crystal & symmetry & case & method & remark & result & experimental value \\
\hline
PbGeSSe & R3m & - & MACE-MPA-0 (machine-learned potential) & - & K0 30 GPa & - \\
ZrCr4N5 & R-3m & - & r2SCAN & - & magnetic moment per atom 1.11 μB per atom & - \\
cubic indium monophosphide & F-43m, No. 216 & - & PBEsol & - & volume 25.3 Å^3/atom & volume = 25.41 Å³/atom (diffraction) \\
tetragonal cadmium lanthanum scandium oxide (CdLaScO4) & I4mm, No. 107 & - & HSE06 & - & theoretical smallest direct gap 3.215 eV & - \\
cubic Mg-Ir-Al compound MgIr2Al & Fm-3m, No. 225 & - & PBEsol & - & electronic DOS in a window of about ±0.2 eV centered on the Fermi energy 0.313 states/eV per atom; Fermi-surface average of vF 8.689 10⁵ m/s & - \\
cubic cobalt nickel silicide (CoNi2Si) & Fm-3m, No. 225 & - & r2SCAN & - & electronic DOS in a window of about ±0.2 eV centered on the Fermi energy 1.287 states/eV per atom; Fermi-surface average of vF 2.199 10⁵ m/s; degree of spin polarisation around EF -65.12 %; largest local spin magnetic moment μ_spin 1.721 μB & - \\
tetragonal germanium(IV) oxide & - & - & PBE & - & density ρ 5.937 g cm⁻³; mean nearest-neighbour distance 1.901 Å; cell length a 4.486 Å; c 2.908 Å; average Ge-site bond length (6 nearest neighbors) 1.916 Å & density = 6.239 g/cm³ (α, tetragonal, 293 K), a = 4.396, c = 2.863 Å (tetragonal) \\
MgZn2O3 & P-3m1 & at 12 GPa & r2SCAN & - & relative permittivity εr (electronic contribution, averaged over directions) 4.010 & - \\
orthorhombic LaAsTe & Pnma, No. 62 & - & r2SCAN & - & volume 28.9 Å^3/atom & volume = 28.05 Å³/atom (153 K, diffraction) \\
AgBi2S3Br & P21/m & -1.2% uniaxial strain along [100] & PBEsol & - & cell length a 7.613 Å; unit-cell parameter b 3.994 Å; c 10.91 Å; density ρ 7.177 g cm⁻³; mean nearest-neighbour distance 2.723 Å; shortest Bi nearest-neighbour distance 2.598 Å & - \\
trigonal ordered ZnS0.5Se0.5 & P3m1, No. 156 & +1% (0001) biaxial strain & r2SCAN & without LO-TO splitting & top zone-centre optical mode 302 cm⁻¹ & - \\
rhombohedral hafnium tin sulfide (HfSnS4) & R-3m, No. 166 & - & PBEsol & - & electronic DOS in a window of about ±0.2 eV centered on the Fermi energy 0.542 states/eV per atom & - \\
ferroelectric orthorhombic zirconium(IV) oxide & - & +1% (001) biaxial strain & rigid-ion Morse (force field) & - & minimum optical phonon frequency ω_min at the Γ point (imaginary modes negative) 184.5 cm⁻¹ & - \\
cubic PbAsO3 & Fm-3m, No. 225 & - & PBE & - & harmonic average of the effective mass of holes over crystal directions 0.913 m_e & - \\
monoclinic Ru-Ni-Cu compound RuNiCu2 & Cm, No. 8 & - & PET-OMat-S (machine-learned potential) & - & volume 12.2 Å^3/atom & - \\
trigonal barium strontium titanium oxide (BaSr2Ti3O9) & P-3m1, No. 164 & +2% (11-20) biaxial strain & HSE06 & - & theoretical band gap 3.15 eV & - \\